formula & space group & case & functional & remark & result & measured \\
\hline
Co3NiCu3 (11-20) surface & R3m & 4.9 Å film & DFT-PBEsol & - & D(E) averaged from about 0.2 eV below to about 0.2 eV above E_F 1.054 states/eV per atom; largest on-site spin moment 1.890 μ_B & - \\
CaLaPd5As2 & P4/mmm & neutral Ca vacancy, 36-atom cell & DFT-r2SCAN & - & D(E) averaged from about 0.4 eV below to about 0.4 eV above E_F 0.413 states/eV per atom & - \\
AuIn6Bi2 (110) surface & P2/m & 7.6 Å film & WC & - & D(E) averaged from about 0.2 eV below to about 0.2 eV above E_F 0.384 states/eV per atom & - \\
LiYS2 & I41/amd & - & DFT-HSE06 & - & calculated widest band gap in the vicinity of the Fermi level 2.949 eV; calculated E_gap (HOMO-LUMO) 2.949 eV & - \\
Ag2TeS3 (010) surface & Cc & 5.7 Å film & DFT-HSE06 & - & CBM depth below vacuum 3.4 eV & - \\
Cd3Zn3S5Se & P1 & point defect Li_Zn (site 1 of 3), 1 in 6 & PET-OMat-S (machine-learned potential) & - & substitution energy E_sub -0.3 eV & - \\
tetragonal YNbO4 (001) surface & - & 8.2 Å film & DFT-HSE06 & - & calculated E_g 5.4 eV & bulk YNbO4 (C2/c): optical gap = 4.4 eV (luminescence excitation spectrum) \\
Y7ScSi8 & C2/m & close pair & DFT-PBEsol & - & D(E) averaged from about 0.4 eV below to about 0.4 eV above E_F 0.543 states/eV per atom; binding energy E_b of the defect pair (negative for attraction) -0.033 eV & - \\
Zr6FeZn & C2/m & point defect Zn_Zr^0 (13-fold site), 32-atom cell, from the pure elements & r²SCAN+rVV10 & doubtful: it includes the strain energy of another functional's geometry & energy of formation 0.4 eV & - \\
Ca2Ga2Al5 & P4/mmm & neutral Al vacancy (12-fold site), 36-atom cell, from the pure elements & DFT-r2SCAN & - & energy of formation 0.3 eV & - \\
RbKS (100) surface & Pnma & 12.2 Å film & DFT (LDA) & - & CBM depth below vacuum 0.5 eV & - \\
Nb2Ti3C5 & R-3m & neutral C vacancy (site 2 of 3), 40-atom cell, from the pure elements & DFT-HSE06 & doubtful: it includes the strain energy of another functional's geometry & energy of formation 0.7 eV & - \\
Hf3WC4 & C2/m & - & DFT (LDA) & - & D(E) averaged from about 0.4 eV below to about 0.4 eV above E_F 0.227 states/eV per atom & - \\
Sr4IrAu & P4/mmm & - & PET-OMat-S (machine-learned potential) & - & cell volume per atom 35 Å3/atom & - \\
Pt3Cu & Cmmm & neutral Pt vacancy (next to 4 Cu and 8 Pt), 32-atom cell & HSEsol & - & D(E) averaged from about 0.4 eV below to about 0.4 eV above E_F 0.620 states/eV per atom & - \\
PtSCl2 & P-1 & - & r²SCAN+rVV10 & - & volumetric mass density 5.454 g/cc; mean nearest-neighbour (NN) spacing 2.196 Å; cell length b 6.514 Å; unit-cell parameter c 7.491 Å; average distance between S and its 4 nearest neighbours 2.388 Å & - \\
Sc2Mn2Fe3CoC2 & Fmmm & - & DFT-r2SCAN & doubtful & D(E) averaged from about 0.4 eV below to about 0.4 eV above E_F 0.614 states/eV per atom; spin polarization near the Fermi level -33.23 %; largest on-site spin moment 2.884 μ_B; m_L (most magnetic element) 0.009 μ_B; ΔE_mix vs. P4/mmm ScMnCo2C and P4/mmm ScMnFe2C 6.184 meV per atom & - \\
chalcopyrite BeGeAs2 (110) surface & - & 15.3 Å film & DFT (LDA) & - & CBM depth below vacuum 4.9 eV & - \\
Ca2LaInSe3S & Pm & - & DFT-HSE06 & - & cell volume per atom 28 Å3/atom & - \\
ilmenite-type LiNbO3 & R-3 & point defect Zn_Nb, 12.5% Zn & DD-r²SCANH & doubtful & calculated widest band gap in the vicinity of the Fermi level 3.068 eV & undoped LiNbO3 (R3c): optical gap = 3.7 eV (single crystal) \\
KPrS2 & R-3m & - & DFT-PBEsol & - & net magnetic moment μ 0.5 μB/atom & - \\
AgGaSe2 & C2/m & - & DFT-r2SCAN & - & cell volume per atom 20 Å3/atom & AgGaSe2 (I-42d): volume = 24.42 Å³/atom (diffraction) \\
CuInHfSe4 & Imma & point defect V_In^0, 28-atom cell, from the pure elements & BEEF-vdW & - & energy of formation 2.5 eV & - \\
LuPtSn & P31m & point defect Sn_Pt^0 (next to 3 Lu and 6 Sn), 27-atom cell & DFT-r2SCAN & - & average outward displacement of the defect's nearest neighbors 0.113 Å; maximum displacement of a host atom from its unrelaxed position 0.168 Å & - \\